the ordered ZnSe₀.₈Te₀.₂(100) surface (I-4m2, tetragonal) (slab thickness = 8.1 Å) was studied in BLYP+D3(BJ), where its ionization potential (IP) equals 5.01 eV.
ordered In₀.₂₅Ga₀.₇₅Sb (Amm2, orthorhombic) was studied in PBE, where its calculated occupied-unoccupied gap equals 0.000 eV.
Cd1 O8 Rh4 Zn1 (F-43m, cubic) was studied in HSE06 (remark: doubtful: it includes the strain energy of another functional's geometry), where its ΔH_mix relative to ZnRh₂O₄ (Fd-3m) and CdRh₂O₄ (Fd-3m) equals 12.83 meV per atom.
Within LDA, an ultrathin sheet of Li1 S4 Ta2 (P-3m1, trigonal) (2 layers thick) is found to have a work function of 6.01 eV.
Within SevenNet-0 (machine-learned potential), trigonal LiNbO₃ is found to have an atomic volume of 11.1 Å³/atom. In experiments on LiNbO3 (R3c), the volume is 10.61 Å³/atom (293 K, diffraction).
Within PBE+D3(BJ), Mo2 Se8 Ti1 W1 (P-6m2, hexagonal) is found to have a N(E) within ~0.4 eV of E_F of 0.195 states/eV per atom.
Within r2SCAN, the ordered ReSi₀.₅Ge₀.₅(100) surface (P2₁, monoclinic) (slab thickness = 9.6 Å) is found to have a work function of 4.53 eV.
Within PBEsol, the B2 Fe1 Ni1(010) surface (P2₁/m, monoclinic) (slab thickness = 9.1 Å) is found to have a work function of 5.31 eV.